First-principles data

* hexagonal tungsten dinitride in P-6m2: PBE0+D3(BJ) calculated bandgap 2.37 eV
* rhombohedral AsSbSeTe$_2$ in R3m, 2D sheet, 2 layers: HSE06@PBE calculated bandgap 0.75 eV
* hexagonal Ir$_6$YLuB$_2$C$_2$ in P-6m2: PBE calculated bandgap 0.00 eV
* orthorhombic WV in Cmmm, (010) face, 4.4 Å film: PBEsol calculated bandgap 0.00 eV
* tetragonal Al$_2$GaInN$_4$ in I-4, (100) face, 6.9 Å film: HSE06@PBE calculated bandgap 1.12 eV
* wurtzite SiGe in P6$_3$mc: GLLB-SC calculated bandgap 0.78 eV; vs measured: Si0.5Ge0.5 (alloy, amorphous): optical gap 1.45 eV (film, hydrogenated a-Si,Ge:H, about 50 at.% Ge, glow discharge, Tauc plot)
* orthorhombic RuMnP$_2$ in Pmc2$_1$, (010) face, 6.1 Å film: r²SCAN+rVV10 calculated bandgap 0.00 eV
* CuSn4 in Ccce, (110) surface, 5.6 Å film: LDA calculated bandgap 0.00 eV
* zinc-blende gallium nitride in F-43m, (110) face, 8.0 Å film: PBE0@PBE calculated bandgap 3.24 eV; vs measured: bulk GaN (cubic, F-43m): band gap 3.3 eV
* alpha-lead dioxide: PBEsol calculated bandgap 0.00 eV; vs measured: PbO2 (β, P42/mnm): optical gap 1.7 eV
* monoclinic Sn$_4$S$_3$Se in Pm, 2D sheet, 2 layers: HSE06@PBE calculated bandgap 1.08 eV; vs measured: SnS0.75Se0.25 (alloy, orthorhombic, Pnma): smallest direct gap 1.2 eV (film, UV-Vis transmission)
* MoSeTe in P-3m1, sheet, 3 layers: HSE06@PBE calculated bandgap 0.89 eV
* hexagonal cadmium sulfide in P6$_3$mc, (10-10) face, 3.6 Å film: PBEsol calculated bandgap 1.80 eV; vs measured: bulk CdS (β): band gap 2.5 eV (single crystal)
* GaAlN2 in Pmc21, (010) surface, 10.9 Å film: PBE0@PBE calculated bandgap 4.26 eV
* W2SSe2Te in Cm, sheet, 2 layers: HSE06@PBE calculated bandgap 1.20 eV
* trigonal In$_2$AlB$_3$N$_6$ in P31m: PBEsol calculated bandgap 1.96 eV
* TiRuO4 in P-421m, (100) surface, 7.0 Å film: PBEsol calculated bandgap 0.00 eV
* bcc indium, (111) face, 10.7 Å film: PBE calculated bandgap 0.00 eV; vs measured: bulk In (I4/mmm): band gap 0 eV (a metal, no gap)
* trigonal MoCrN$_2$ in P-3m1: PBE calculated bandgap 0.00 eV
* cubic Zr$_6$PbSnO$_8$F$_{12}$ in F-43m: PBEsol calculated bandgap 2.39 eV
* trigonal AlBN$_2$ in P3m1, (11-20) face, 7.1 Å film: HSE06 calculated bandgap 3.58 eV
* monoclinic SnGeS$_2$ in Cm, (010) face, 7.8 Å film: HSE06@PBE calculated bandgap 1.36 eV
* monoclinic Sn$_2$ZrHfS$_8$ in Pm, 2D sheet, 1 layer: r²SCAN+D3(BJ) calculated bandgap 1.67 eV
* LiAgCO3 in P21: GW (G0W0@PBE) calculated bandgap 3.81 eV